DFT-PBEsol gives tetragonal LaCuTa2O7 (No. 119) (remark: doubtful) a density of states within about 0.4 eV of the Fermi level of 0.147 states/eV per atom.
DFT (LDA) predicts that hexagonal SiSn (No. 194) has a transverse speed of sound in a polycrystal of 2.106 km/s and an elastic Debye temperature of 253.1 K.
DFT-PBE predicts that rhombohedral Mg5Zn3O8 (No. 160) has a formation energy of -2.14 eV per atom.
DFT-r2SCAN gives AlB2-type TiB2 (remark: without LO-TO splitting) a highest zone-center phonon frequency of 893 cm⁻¹.
HSE06@PBE gives rhombohedral Mg2PBr (No. 160) a theoretical band gap of 1.18 eV.
DFT-r2SCAN predicts that hexagonal Pd6GeSi2 (No. 174) (uniaxial strain ε = +2% along [0001]) has a lattice constant a of 6.505 Å, a lattice constant c of 3.570 Å, a density of 9.740 g/cm³, a mean distance to the nearest neighbour of 2.481 Å, a shortest distance from Pd to its first shell of neighbours of 2.426 Å and a longest distance from Pd to its first shell of neighbours of 2.944 Å.
DFT-PBEsol predicts that MnFe2 (C2/m) (+2.4% uniaxial strain along [001]) has a net magnetic moment of 0.00 μB per atom.
MACE-MPA-0+D3(BJ) (machine-learned potential) predicts that monoclinic Sn2GeSiO8 (No. 5) has a volume of 16.2 Å³ per atom.
DFT-PBEsol predicts that monoclinic HfZr2TiO8 (No. 6) (-2.25% (100) biaxial strain, out-of-plane dimension fixed) (remark: doubtful) has a mean electron effective mass of 3.28 electron masses.
PET-MAD-S 1.6 (machine-learned potential) predicts that hexagonal Ta2NbN3 (No. 189) ((0001) plane strained biaxially by -1%) has a volume of 10.6 Å³ per atom.
DFT-PBE gives rhombohedral GaAlNSb (No. 160) a density of 5.144 g/cm³, a mean distance to the nearest neighbour of 2.126 Å, a lattice constant a of 3.176 Å, a lattice constant c of 25.77 Å and a mean distance from the Sb site to its 4 nearest neighbours of 3.065 Å.
DFT-r2SCAN predicts that rhombohedral Sn3Si5 (No. 160) has a formation energy of 0.14 eV per atom.
MACE-MPA-0 (machine-learned potential) gives LiCrAsBr (P3m1) (on the lattice of LiCrAsI) (remark: without LO-TO splitting) a highest zone-center phonon frequency of 255 cm⁻¹.
rVV10+U gives orthorhombic KLaHf2O6 (No. 38) (remark: doubtful) a mean electron effective mass of 1.30 electron masses.
GFN1-xTB (tight binding) predicts that cubic BiTe (No. 225) has a volume of 30.6 Å³ per atom. Experiment gives it a volume of 33.85 Å³/atom (diffraction).
HSE06@PBE predicts that monoclinic Ge2SiN4 (No. 11) ((001) plane strained biaxially by +3%) has a theoretical smallest direct gap of 4.321 eV.
PET-MAD-S 1.6 (machine-learned potential) predicts that rhombohedral InAl2P3 (No. 146) has a volume of 22.2 Å³ per atom.
DFT-PBE predicts that CuInAl4S8 (R3m) has a volume of 18.9 Å³ per atom.
DFT-PBE gives trigonal HfMoN2 (No. 164) ((11-20) plane strained biaxially by -1.6%) a density of states within about 0.2 eV of the Fermi level of 0.300 states/eV per atom, a mean Fermi velocity of 3.605 10⁵ m/s, an energy relative to the unstrained cell of 11.58 meV/atom and a mean in-plane stress, positive in tension of -10.57 GPa.
DFT-PBE predicts that Ca3SSe2 (P-6m2) (P-6m2 order with 38% unlike pairs) has a volume of 25.7 Å³ per atom.
DFT-r2SCAN predicts that wurtzite AlP (No. 186) has a hole mass (harmonic mean over directions) of 0.474 m_e, a shear modulus (Hill average) of 50.61 GPa, a Young's modulus (Hill average) of 128.1 GPa, an elastic constant C11 of 165.6 GPa and an elastic constant C12 of 61.76 GPa.
PBE0@PBE gives 2H-WTe2 ((0001) plane strained biaxially by +1.5%) a theoretical smallest direct gap of 2.006 eV.
DFT-PBE gives Mn7Co (Im-3m) (remark: doubtful) a density of 7.944 g/cm³, a mean distance to the nearest neighbour of 2.469 Å, a lattice constant a of 5.702 Å and a mean distance from the Mn site to its 8 nearest neighbours of 2.469 Å.
DFT-PBEsol predicts that rhombohedral Ti2TaNbCo8 (No. 160) (pressure: 5 GPa) has a density of states within about 0.4 eV of the Fermi level of 1.377 states/eV per atom.
GFN1-xTB (tight binding) predicts that cubic MgCdGa4O8 (No. 216) has a bulk modulus of 92 GPa.
DFT-PBEsol predicts that Zn4GeSiO8 (I-4) (+1.5% uniaxial strain along [001], other dimensions held) has a mean distance to the nearest neighbour of 1.781 Å, a shortest distance from O to its first shell of neighbours of 1.655 Å and a longest distance from O to its first shell of neighbours of 1.964 Å.
DFT-PBEsol gives soda niter (NaNO3) a mean electron effective mass of 2.47 electron masses.
PW91 predicts that HfTi3Si2Ge2 (Pm) (+2% uniaxial strain along [100]) has a volume of 16.4 Å³ per atom.
DFT-PBE predicts that hexagonal TaNbCN (No. 187) ((0001) plane strained biaxially by +2%) has a density of states within about 0.2 eV of the Fermi level of 0.513 states/eV per atom.
DFT-PBEsol predicts that an ultrathin sheet of ZnGeI4 has a lowest optical phonon at the zone centre (negative if imaginary) of 39.43 cm⁻¹.
DFT (LDA) predicts that tetragonal Ni9Pt2Co (No. 123) has a net magnetic moment of 0.68 μB per atom.
GW (G₀W₀@PBE) gives rhombohedral GaAlSb2 (No. 160) a theoretical band gap of 0.95 eV.